DFT results

With rigid-ion Morse (force field), we obtain for tetragonal perovskite BTO (remark: doubtful) a mean atomic volume of 12.8 Å^3/atom. Measurements on it find a volume of 12.85 Å³/atom (diffraction).
With optB86b-vdW, we obtain for Cs$_2$LiInBr$_6$ (P4/mmm, #123) (P4/mmm order with 67% unlike pairs) (remark: doubtful: it includes the strain energy of another functional's geometry) a ΔE vs. Fm$\bar{3}$m order of 26.22 meV atom⁻¹.
With PW91, we obtain for Li6NBr3 (I4/m) (-4.5% uniaxial strain along [100]) a calculated direct gap E$_g$,dir of 2.357 eV.
Calculations on HfWMo2N4 (No. 10) (+1.5% biaxial strain in the (100) plane) with DFT (r2SCAN) yield a density of states N(E) averaged over approximately E$_F$ ± 0.2 eV of 0.434 states/eV per atom, a strain energy of 10.46 meV atom⁻¹ and an avg. in-plane stress (+ = tension) of 10.71 GPa.
With PET-OMat-S (machine-learned potential), we obtain for SnC$_5$Si$_2$ (P3m1, #156) (remark: without LO-TO splitting) a highest Γ-point phonon frequency of 966 1/cm.
With rev-vdW-DF2, we obtain for La$_2$CoAlO$_6$ (P4/mmm, #123) an enthalpy of formation of -3.03 eV per atom.
Calculations on CsCl-type cesium iodide with DFT-LDA yield a calculated VBM–CBM gap of 4.01 eV. Experiment gives it a band gap of 6.2 eV.
Calculations on TaSnS$_4$ (Cmmm, #65) with DFT (PBE) yield a density of states N(E) averaged over approximately E$_F$ ± 0.2 eV of 0.276 states/eV per atom.
Calculations on CuCNSe (R3m, #160) (on the lattice of CuCNS) with PBE+D3 yield an electron effective mass of 1.09 m0.
Calculations on orthorhombic palladium disulfide with DFT (r2SCAN) yield a density of states N(E) averaged over approximately E$_F$ ± 0.4 eV of 0.133 states/eV per atom.
Calculations on pyrite-type zinc diselenide with PET-OMAD-S (machine-learned potential) yield a mean atomic volume of 20.2 Å^3/atom.
Calculations on Ga$_4$PAs$_3$ (R3m, #160) (-4.5% uniaxial strain along [0001]) with PW91 yield an orientationally averaged effective hole mass (harmonic average) of 0.169 m0.
Calculations on AuCu$_2$I$_3$ (P3m1, #156) with PET-OMAD-S (machine-learned potential) (remark: without LO-TO splitting) yield a highest Γ-point phonon frequency of 162 1/cm.
With SevenNet-0 (machine-learned potential), we obtain for Zn4SSe3 (Pm) an enthalpy of formation of -0.73 eV per atom.
With DFT (PBEsol), we obtain for Sn$_2$Ge$_3$Se$_2$Te$_3$ (Cm, #8) (+1.5% biaxial strain in the (001) plane) a strain energy of 3.014 meV atom⁻¹ and an avg. in-plane stress (+ = tension) of 1.230 GPa.
With rigid-ion Morse (force field), we obtain for GeSiO4 (Cmmm) (-1.2% uniaxial strain along [100]) a mean atomic volume of 8.8 Å^3/atom.